When BaPdSi (space group P213) is calculated with r²SCAN, the volume is 25 Å³/atom.
When Sc2Pd3Ga(10-14) surface (space group P-3m1) is calculated with r²SCAN, the work function is 3.8 eV.
When Hf4NiGa (space group P4/mcc) is calculated with r²SCAN, the volume is 19 Å³/atom.
We ran optB86b-vdW on Al16As15PS48 (space group Cm) and found that its density is 3.03 g/cm³ and its energy above competing phases is 44 meV/atom.
When Pt4Cu3Sb(001) surface (space group I4/mmm) is calculated with RPBE, the adsorption energy of O by RPBE is 1.57 eV, the adsorption energy of CO by RPBE is -0.91 eV and the adsorption energy of O less that of CO by RPBE is 2.476 eV.
We ran HSE06 on CuBe2GaTe4 (space group I-4) and found that its magnetic moment is 0.0 μB/atom.
When Sr17MnCu18P18 (space group P3m1) is calculated with r²SCAN, the volume is 21 Å³/atom.
When Sc5Rh2Al4(111) surface (space group Pbam) is calculated with r²SCAN, the surface energy is 1.6 J/m2.
We ran r²SCAN on Pd6CuZn2 (space group P42/mnm) and found that its bulk modulus is 170 GPa.
We ran r²SCAN on YZrSb (space group I4/mmm) and found that its shear modulus is 45 GPa and its Young's modulus is 114 GPa.
When the B_i defect in AlHf4N3 (space group P63/mmc) is calculated with r²SCAN, the binding energy of one added B atom is -0.49 eV, the volume that one added B atom takes up is -2.4 Å³ and the change of the cell's net moment with one B atom added is 0.00 μB.
In the lab, Sr3Cu2Sc2O5S2 (I4/mmm) shows a volume of 15.42 Å³/atom (diffraction). We ran r2SCAN+rVV10 on Sr3Cu2Sc2O5S2 (space group I4/mmm) and found that its volume is 15 Å³/atom.
When AlSe (space group P63/mmc) is calculated with HSE06, the computed band gap is 1.8 eV.
When TbRu3B2 (space group P6/mmm) is calculated with r²SCAN, the density is 10.24 g/cm³, the energy above competing phases is 3 meV/atom and the states at Fermi level is 0.59 per eV per atom.
We ran r²SCAN on YTh5 (space group Cmmm) and found that its shear modulus is 35 GPa and its Young's modulus is 85 GPa.
We ran r²SCAN on ErBiO3 (space group Ibca) and found that its volume is 16 Å³/atom.
We ran r²SCAN on Nd2Co3Al9(310) surface (space group Cmcm) (NM calculation) and found that its work function is 3.3 eV.
We ran r²SCAN on Fe6Si2B (space group P-62m) and found that its volume is 11 Å³/atom.
When the (10-10) surface of SrBe3O4 (space group P-62c) is calculated with r²SCAN, the surface energy is 1.3 J/m2.
When smithsonite (zinc(II) carbonate) is calculated with HSE06, the computed least direct gap is 6.82 eV.
When YAg2In(110) surface (space group Fm-3m) is calculated with BEEF-vdW, on RPBE's structures, the adsorption energy of O by BEEF-vdW is -1.02 eV.
We ran r²SCAN on MnIr4 (space group I4/m) and found that its mean energy of a set of vacancies is 1.97 eV.
Experimentally, Fe0.75Rh0.25 (alloy) has a saturation moment per atom of 2.39 μB (0 K). We ran r²SCAN on Fe3Rh (space group P63/mmc) and found that its magnetic moment is 2.4 μB/atom.
We ran B3LYP on Pb7ZnZr8O24 (space group P1) and found that its formation energy is -2.7 eV/atom.
We ran r²SCAN on Zr4CoPd(211) surface (space group P4/mcc) (NM calculation) and found that its surface energy is 1.8 J/m2.
We ran r2SCAN+rVV10 on rubidium metatitanate (space group Cmce) and found that its formation energy is -2.7 eV/atom.
When TaRu2(013) surface (space group Pnma) is calculated with r²SCAN, the surface energy is 2.7 J/m2.
We ran r2SCAN+rVV10 on thorium nitride iodide (space group P4/nmm) and found that its volume is 26 Å³/atom.
When Mg4TeSe2S (space group R3m) is calculated with vdW-DF3-opt2, the volume is 21 Å³/atom.
When thallium indium selenide(110) surface (space group I4/mcm) is calculated with r2SCAN+rVV10 (remark: about 1.4 eV more on a face of like energy), the semilocal electron affinity is 3.41 eV and the semilocal ionisation energy is 4.19 eV.
We ran G0W0 with spin-orbit coupling on AgMg2GaS4 (space group I-42m) and found that its computed band gap is 3.7 eV.
We ran r²SCAN on HfGaGe (space group Cmcm) and found that its volume is 18 Å³/atom.